{"compound": "orthorhombic Ba2HgSbBi", "space_group": "Cmc2_1, orthorhombic", "system": "-0.75% biaxial strain parallel to (001)", "method": "PBEsol", "strain energy E_s [meV atom⁻¹]": 0.745, "average in-plane stress (tensile positive) [GPa]": -0.407}
{"compound": "trigonal In2Fe2STe3", "space_group": "P3m1, trigonal", "method": "PBEsol+SOC", "magnetization M [μB per atom]": 0.60}
{"compound": "tetragonal Sc4SbTe4", "space_group": "I4/m, tetragonal", "method": "PET-OMat-S (machine-learned potential)", "ΔH_f [eV per atom]": -1.11}
{"compound": "InGa6N4As3", "space_group": "R3m", "method": "vdW-DF", "calculated band gap E_g [eV]": 0.00}
{"compound": "Mo2Ge3", "space_group": "C2/m", "method": "r2SCAN", "ΔH_f [eV per atom]": 0.08}
{"compound": "orthorhombic Hf2Ir3Ni3", "space_group": "Pmmm, orthorhombic", "system": "-0.75% biaxial strain parallel to (010)", "method": "MACE-MPA-0 (machine-learned potential)", "cell volume per atom [Å3/atom]": 14.4}
{"compound": "cubic Au3Cu", "space_group": "Pm-3m, cubic", "system": "+2% biaxial strain parallel to (110)", "measured": "unstrained Au3Cu (Pm-3m): volume 15.58 Å³/atom (diffraction)", "method": "EAM (force field)", "cell volume per atom [Å3/atom]": 15.5}
{"compound": "orthorhombic Co5Pt4Ni", "space_group": "Pmmm, orthorhombic", "method": "HSEsol", "calculated band gap E_g [eV]": 0.00}
{"compound": "rhombohedral CaRuPb2O6", "space_group": "R-3, rhombohedral", "system": "+4.5% [1-100] uniaxial strain", "method": "PBEsol", "calculated band gap E_g [eV]": 0.00}
{"compound": "hexagonal MgSc2HfO6", "space_group": "P-6m2, hexagonal", "method": "vdW-DF3-opt1", "cell volume per atom [Å3/atom]": 12.0}
{"compound": "cubic MoO2", "space_group": "Fm-3m, cubic", "measured": "MoO2 (P21/c): density 6.47 g/cm³ (given as specific gravity)", "method": "r2SCAN", "ρ [g/cc]": 7.090, "mean distance to the closest neighbouring atom [Å]": 2.135, "unit-cell edge length a [Å]": 4.930, "minimum Mo–neighbor distance d_min [Å]": 2.135}
{"compound": "ScP", "space_group": "P63/mmc", "method": "PBEsol", "remark": "without LO-TO splitting", "highest-frequency Γ mode without LO–TO splitting [cm⁻¹]": 342}
{"compound": "monoclinic B2Al4N3As3", "space_group": "Cm, monoclinic", "method": "PBEsol", "ΔH_f [eV per atom]": -0.33}
{"compound": "Bi3Se4", "space_group": "R-3m", "measured": "volume 29.67 Å³/atom (diffraction)", "method": "rev-vdW-DF2", "cell volume per atom [Å3/atom]": 29.1}
{"compound": "VPt3Se4Te4", "space_group": "P3m1", "system": "no spin", "method": "HSE06+D3(BJ)", "density of states N(E) averaged over approximately E_F ± 0.4 eV [states/eV per atom]": 0.323}
{"compound": "monoclinic SrBi2O4", "space_group": "C2/m, monoclinic", "method": "HSE06+D3(BJ)", "calculated band gap E_g [eV]": 3.71}
{"compound": "tetragonal CeIrAl4Ga2", "space_group": "P4/mmm, tetragonal", "method": "mBEEF", "remark": "doubtful: a missing or small moment may come from starting with too little spin, or none", "density of states N(E) averaged over approximately E_F ± 0.2 eV [states/eV per atom]": 0.774}
{"compound": "tetragonal IrPdGe", "space_group": "P4/nmm, tetragonal", "system": "-1% biaxial strain parallel to (100)", "method": "PBEsol", "cell volume per atom [Å3/atom]": 15.3}
{"compound": "orthorhombic MgCdS2", "space_group": "Pmn2_1, orthorhombic", "method": "PBEsol", "energy per atom referenced to the Pmc21 atomic arrangement [meV atom⁻¹]": 0.712}
{"compound": "monoclinic C5FeO5", "space_group": "C2/c, monoclinic", "system": "+2% biaxial strain parallel to (001)", "measured": "C5FeO5 (C2/c): a = 11.71, b = 6.8, c = 9.28 Å (X-ray diffraction, on the paper's own axes)", "method": "HSE06+D3", "unit-cell edge length a [Å]": 11.97, "unit-cell parameter b [Å]": 6.879, "unit-cell parameter c [Å]": 9.135, "ρ [g/cc]": 1.824, "mean distance to the closest neighbouring atom [Å]": 1.203, "min. Fe–1NN distance [Å]": 1.784}
{"compound": "YbHg2P2", "space_group": "P-3m1", "method": "MACE-MPA-0 (machine-learned potential)", "ΔH_f [eV per atom]": -0.38}
{"compound": "orthorhombic MoSi2", "space_group": "Cmcm, orthorhombic", "method": "OFR2", "density of states N(E) averaged over approximately E_F ± 0.2 eV [states/eV per atom]": 0.381}
{"compound": "rhombohedral Hg4ZnSeTe4", "space_group": "R3m, rhombohedral", "system": "-0.5% [0001] uniaxial strain", "method": "r2SCAN", "cell volume per atom [Å3/atom]": 32.9}
{"compound": "Au3Ag6In2", "space_group": "C2/m", "method": "MACE-MPA-0 (machine-learned potential)", "K_0 [GPa]": 85}
{"compound": "rhombohedral CaCoF6", "space_group": "R-3m, rhombohedral", "method": "r2SCAN", "magnetization M [μB per atom]": 0.62}
{"compound": "monoclinic ZrCrNi4Te6", "space_group": "Pm, monoclinic", "system": "lattice parameters set to ZrTiNi4Te6 values", "method": "HSE06", "remark": "doubtful", "highest spin moment of any atom [μB]": 3.448}
{"compound": "trigonal Bi2SbTe3", "space_group": "P-3m1, trigonal", "system": "-1.5% [0001] uniaxial strain", "method": "HSEsol", "calculated band gap E_g [eV]": 0.00}
{"compound": "cubic Zn2La", "space_group": "Fd-3m, cubic", "measured": "Zn2La (Imma): formation enthalpy -0.349 eV per atom (give or take 0.061, at 298 K, by solution calorimetry in tin)", "method": "SCAN", "remark": "doubtful: it includes the strain energy of another functional's geometry", "ΔH_f [eV per atom]": -0.37}
{"compound": "cubic CsPbBr3", "space_group": "Pm-3m, cubic", "method": "r2SCAN-L", "calculated band gap E_g [eV]": 2.00}
{"compound": "orthorhombic ScNbO4", "space_group": "Cmmm, orthorhombic", "system": "+0.8% [100] uniaxial strain", "method": "HLE16", "conduction-band effective mass [m_e]": 0.94}
{"compound": "CdSn2ZnO4", "space_group": "Imm2", "method": "vdW-DF-cx", "ΔH_f [eV per atom]": -1.15}
{"compound": "C14H18Br2I2N2", "space_group": "P-1", "method": "HSE06", "remark": "doubtful: it includes the strain energy of another functional's geometry", "ΔH_f [eV per atom]": -0.15}